Computed values

We ran HISS on neutral C at an interstitial site (C_i) in Mg6Ir [Cmcm, no. 63] (42-atom supercell) and found that its DOS within ~0.4 eV of EF is 0.344 states/eV per atom.
We ran SevenNet-0+D3(BJ) (machine-learned potential) on CsRbOsO4 [I-4, no. 82] (remark: doubtful: it relaxed to a cell whose proportions differ from the given one's by over 8%; without LO-TO splitting) and found that its top zone-centre optical mode is 811 cm^-1.
We ran mBEEF on the Li4SrAs2 (11-20) surface [R-3m, no. 166] (t_film = 6.6 Å) and found that its CBM depth below vacuum is 3.1 eV.
When MoPt2Se2S3Te [P1, no. 1] is calculated with r2SCAN+rVV10, the volume per atom is 22 A^3/atom.
When Fe on the Pd site (Fe_Pd) in A15 V3Pd (25% Fe doping) is calculated with r2SCAN+rVV10+SOC, the DOS within ~0.4 eV of EF is 1.053 states/eV per atom.
We ran r2SCAN meta-GGA on a slab cut parallel to the (110) plane of Ti2TaMo3 (ca. 9 Å thick, outermost titanium exchanged for niobium) and found that its work function is 4.6 eV.
When the BaAgZn2 (11-20) surface [R3m, no. 160] (t_film = 9.0 Å) is calculated with HSE06 hybrid DFT (remark: doubtful: it includes the strain energy of another functional's geometry), the surface energy σ is 0.6 J/m^2.
When P on the vanadium site (P_V) in monazite-type LaVO4 (12.5% P doping) is calculated with HSE06 hybrid DFT, the calculated widest band gap in the vicinity of the Fermi level is 5.252 eV and the calculated HOMO-LUMO energy gap ΔEHL is 5.252 eV. Experiment gives undoped LaVO4 (monoclinic monazite, P21/c) a band gap of 3.5 eV (powder).
When the RbAu2PSe4 (100) surface [I222, no. 23] (t_film = 12.8 Å) is calculated with GGA-PBEsol, the CBM depth below vacuum is 3.4 eV.
We ran optPBE-vdW on a two-dimensional (2D) nanosheet of TaSnSSe3 [Pm, no. 6] (layer count 2) (remark: doubtful) and found that its work function is 5.5 eV.
When Sn on the Cu site (Sn_Cu) in B11 TiCu (1/16 substitution) is calculated with DFT-LDA, the DOS within ~0.4 eV of EF is 0.586 states/eV per atom.
We ran PET-OMat-S (machine-learned potential) on Y3Ni2Zn [P4/mmm] and found that its compression modulus is 74 GPa.
When ZrNbFe2Co2 [Imm2] is calculated with BLYP, the DOS within ~0.4 eV of EF is 1.219 states/eV per atom, the spin polarisation in the vicinity of the Fermi level is -11.56 % and the maximum site-projected spin moment is 1.418 μB.
When the SrCuAs (11-20) surface [P-6m2, no. 187] (t_film = 8.3 Å) is calculated with r2SCAN meta-GGA, the surface energy σ is 0.9 J/m^2.
When the Na2CN2 (010) surface [C2/m, no. 12] (t_film = 14.8 Å) is calculated with r2SCAN+rVV10, the calculated minimum direct energy gap is 3.322 eV.
We ran r2SCAN-L on Ag on the Au site (Ag_Au) (site 4 of 4) in CaAu4Al8Si [P4mm, no. 99] (1/8 substitution) (remark: doubtful) and found that its DOS within ~0.4 eV of EF is 0.273 states/eV per atom.
When a neutral Si-on-Ge antisite defect (Si_Ge) in HfGe2SiO8 [C2/m, no. 12] (24-atom supercell, elemental reference states) is calculated with HSE06 hybrid DFT, the formation energy is -2.6 eV.
We ran HSE06 hybrid DFT on a neutral W-on-Ti antisite (site 3 of 4) in Ti4WAl2C3 [R3m] (40-atom cell, from the pure elements) (remark: doubtful: it includes the strain energy of another functional's geometry) and found that its formation energy is 1.1 eV.
We ran HSE06 hybrid DFT on Sc3BiTe2 [Immm, no. 71] (remark: doubtful: it includes the strain energy of another functional's geometry) and found that its ΔHf is -1.1 eV per atom.
When the stannite Cu2FeSnS4 (100) surface (t_film = 13.5 Å) is calculated with DFT-LDA (remark: not the ground state), the magnetic moment is 0.4 Bohr magnetons per atom.
We ran SCAN+rVV10 on the (110) surface of TaFe [Pm-3m] (10.7 Å film) and found that its DOS within ~0.2 eV of EF is 0.778 states/eV per atom, its spin polarisation in the vicinity of the Fermi level is 28.73 % and its maximum site-projected spin moment is 1.480 μB.
When the CoMnS3 (010) surface [P2_1/m, no. 11] (t_film = 8.2 Å) is calculated with DFT-LDA (remark: doubtful), the magnetic moment is 0.2 Bohr magnetons per atom.
We ran DFT-LDA on the AgAlSe2 (11-20) surface [R-3m, no. 166] (t_film = 3.7 Å) and found that its CBM depth below vacuum is 4.1 eV.
When K3RbCdP2 [R3m] is calculated with r2SCAN meta-GGA, the electron effective mass is 0.29 m_e.